{"compound": "Re₆CdGeC₂", "space_group": "P4/mmm", "method": "DFT (PBEsol)", "atomic volume [Å³/atom]": 14}
{"compound": "ordered VW₀.₅Mo₀.₅S₄", "space_group": "Pmm2", "system": "(010) in-plane biaxial strain of +1.5%", "method": "PBE+D3(BJ)", "atomic volume [Å³/atom]": 17}
{"compound": "GaAl4As5", "space_group": "R3m", "system": "-1.2% uniaxial strain along [0001]", "method": "GFN1-xTB (tight binding)", "atomic volume [Å³/atom]": 22}
{"compound": "InGaS₃", "space_group": "R3c", "system": "(0001) in-plane biaxial strain of -3%", "method": "DFT (PBEsol)", "atomic volume [Å³/atom]": 19}
{"compound": "CdHgZnTe₃", "space_group": "P3m1", "method": "PET-OMAD-S (machine-learned potential)", "atomic volume [Å³/atom]": 32}
{"compound": "orthorhombic perovskite strontium zirconium trioxide", "space_group": "Pnma", "method": "DFT (PBEsol)", "atomic volume [Å³/atom]": 14, "measured": "volume 13.79 Å³/atom (diffraction)"}
{"compound": "ordered Ga₀.₈Al₀.₂Sb₀.₂As₀.₈", "space_group": "R3m", "method": "SevenNet-0 (machine-learned potential)", "atomic volume [Å³/atom]": 25}
{"compound": "Sn₂Zn₃SeTe₄", "space_group": "Cm", "method": "DFT (PBEsol)", "atomic volume [Å³/atom]": 29}